YRu3P4 [P-6m2] | r2SCAN+rVV10 | net magnetic moment 0.0 μB per atom
LaMnF6 [P21/m] | r2SCAN+U | density 4.83 g/cm³ | energy above competing phases 31 meV/atom
CoAuO2 [R-3m] | derived from the RPA on the volume (on r2SCAN's orbitals) | density by the RPA 10.76 g/cm³
indium iridium oxide (In2IrO5) [No. 15] | DFT (r2SCAN) | volume 12 Å³ per atom
barium zinc oxide (Ba3Zn2O5) [No. 64] | DFT (r2SCAN) | net magnetic moment 0.0 μB per atom
intermetallic Cs2HgPb [No. 63] | HSEsol | calculated band gap 0.6 eV
lithium cobalt arsenide (LiCoAs) [No. 129] | DFT (r2SCAN) | net magnetic moment 0.0 μB per atom
cesium barium iron oxide (CsBaFe3O6) [No. 4] | r2SCAN+U | formation energy -2.0 eV per atom
yttrium cobalt germanide (YCoGe) [No. 62] | DFT (r2SCAN) | formation energy -0.6 eV per atom
manganese iron indium oxide (MnFe3In4O12) [No. 187] | r2SCAN+U | volume 12 Å³ per atom
NaCu2ScF8 [I422], double counting: following, bands: r2scan, kelvin: 600 | r2SCAN+DMFT at 600 K, paramagnetic | paramagnet's largest lasting local moment along one axis by DMFT 0.94 μB | largest instantaneous local moment along one axis by DMFT 0.98 μB
iron rhodium oxide (FeRhO3) [No. 194] | r2SCAN+U (remark: the magnetic order is undecided) | largest atomic moment 3.76 μB | magnetisation 0.36 T | lead of parallel spins over the best other order -262 meV per magnetic atom
lead dioxide [No. 225] | DFT (r2SCAN) | formation energy -0.8 eV per atom [expt.: PbO2 (tetragonal, P42/mnm): formation enthalpy = -0.957 eV/atom]
GeTeSe [No. 12] | r2SCAN+rVV10 | net magnetic moment 0.0 μB per atom
zirconium tin selenide (ZrSnSe3) [No. 62], (101) slab | DFT (r2SCAN) | surface energy 0.1 J/m²
Fe4Mo2O9 [P-1] | r2SCAN+U (remark: the magnetic order is undecided) | net magnetic moment 0.0 μB per atom
intermetallic Nb2MoZn6 [No. 139] | DFT (r2SCAN) | net magnetic moment 0.0 μB per atom
CaMnO(SeO3) [No. 2] | r2SCAN+U | formation energy -2.0 eV per atom
Mg5SiP2 [No. 12] | r2SCAN+rVV10 | formation energy -0.5 eV per atom
manganese iron silicide (Mn3FeSi6) [No. 27] | DFT (r2SCAN) (remark: the magnetic order is undecided) | largest atomic moment 2.24 μB | magnetisation 0.00 T | size of the spin polarisation at Fermi level 0.00 %
calcium iridium oxide (Ca3IrO5) [No. 62] | DFT (r2SCAN) | density 5.12 g/cm³ | energy above competing phases 49 meV/atom | cohesive energy 5.51 eV/atom
TbInSiO5 [No. 14] | r2SCAN+rVV10 (remark: 4f moments left out) | net magnetic moment 0.0 μB per atom
MnHfO3 [R-3] | DFT (r2SCAN) | largest atomic moment 4.17 μB | magnetisation 0.00 T | lead of parallel spins over the best other order -18 meV per magnetic atom
MgSb2SiTe6 [No. 147] | r2SCAN+rVV10 | volume 32 Å³ per atom
Ni9Se2S4 [No. 150] | DFT (r2SCAN) | bulk modulus 130 GPa
vanadium cobalt phosphide (VCoP2) [No. 164] | DFT (r2SCAN) | net magnetic moment 0.0 μB per atom
D019 TiCo3 [P63/mmc] | DFT (r2SCAN) | volume 12 Å³ per atom [expt.: TiCo3 (Pm-3m): volume = 11.38 Å³/atom (diffraction)]
Li3Fe2O5 [Cm] | r2SCAN+U | calculated band gap 0.6 eV
Hf4VC3S2 [No. 164] | DFT (PBEsol) | bulk modulus 188 GPa
copper zirconium niobium oxide (CuZrNbO5) [No. 14], treated as non-magnetic | r2SCAN+rVV10 | formation energy -2.8 eV per atom
CaMn4Al8 [I4/mmm], double counting: fixed, kelvin: 600 | r2SCAN+DMFT at 600 K with a fixed double counting | magnetic ions' share of the states at the poorer edge of the gap by DMFT, taken as 0 if there is no gap or a wide band sets it 0.00 %
cesium potassium antimonide [No. 225] | DFT (r2SCAN) | density 3.43 g/cm³ | energy above competing phases -14 meV/atom | cohesive energy 1.80 eV/atom